DFT results

tetragonal PbTiO3, at 4 gigapascals by r²SCAN => V/N 12.4 Å3/atom [experimental value: PbTiO3 (P4mm) at ambient pressure: volume 12.67 Å³/atom (158 K, diffraction)]
Mn3Ni3Sn2 [Pm], -2.4% uniaxial strain along [100] by PBE => V/N 14.1 Å3/atom
In2S2Se [P-3m1] by PBE+D3(BJ) (remark: doubtful) => V/N 27.1 Å3/atom
NaLi7O4 [Cm] by PBEsol => V/N 8.9 Å3/atom
NbMo [Cmmm], biaxially strained by -1% in the (001) plane by LDA => V/N 15.8 Å3/atom
AgCrTiS4 [P2/m] by PBEsol => V/N 18.0 Å3/atom
GdScO3 [P3m1] by PBE => V/N 13.0 Å3/atom [experimental value: GdScO3 (Pnma): volume 12.47 Å³/atom (diffraction)]
rock-salt GaAs [Fm-3m] by PBEsol => V/N 18.8 Å3/atom [experimental value: GaAs (F-43m): volume 22.59 Å³/atom (diffraction)]
scrutinyite-type SnO2, biaxially strained by -1% in the (010) plane by LDA => V/N 11.8 Å3/atom [experimental value: unstrained SnO2 (P42/mnm): volume 11.92 Å³/atom (diffraction)]
WMoGe2Si2 [C2/m], biaxially strained by -1.5% in the (010) plane by PBEsol => V/N 13.8 Å3/atom
spinel Co3S4 by PBEsol => V/N 13.9 Å3/atom [experimental value: volume 14.84 Å³/atom (diffraction)]
AsF5 [I4/m], biaxially strained by -0.8% in the (001) plane by r2SCAN+D4 => V/N 12.4 Å3/atom [experimental value: unstrained AsF5 (P63/mmc): volume 15.42 Å³/atom (diffraction)]
Y3Sc3InN7 [R3m], +3% uniaxial strain along [0001] by PBE => V/N 13.4 Å3/atom
CdIn2S4 [Fd-3m] by MACE-MPA-0 (machine-learned potential) => V/N 23.7 Å3/atom [experimental value: volume 22.48 Å³/atom (diffraction)]
Cs2TaNbO6 [Pmm2], biaxially strained by -1.2% in the (001) plane by r²SCAN => V/N 18.0 Å3/atom
ZrSiO4 [F-43m] by r2SCAN+D3(BJ)-ATM => V/N 23.3 Å3/atom [experimental value: ZrSiO4 (I41/amd): volume 10.91 Å³/atom (diffraction)]